formula, symmetry, case, theory, result, experiment
Al2 N1 P1, R3m, at 10 GPa, PBEsol, lowest q = 0 optical phonon frequency ν_opt (minus sign if imaginary) 139.8 cm⁻¹, -
Cu2 S3 Si1, Cmc2_1, -1% biaxial strain in the (001) plane, HSE06, calculated Eg 2.42 eV, unstrained Cu2 S3 Si1 (Cc): band gap 2.56 eV (powder)